Benchmark for C10H8IN3NiO (C2/m)

Volume. Calculations give 11.77 Å³/atom with r²SCAN+rVV10. Experiment gives 12.31 Å³/atom (100 K, diffraction).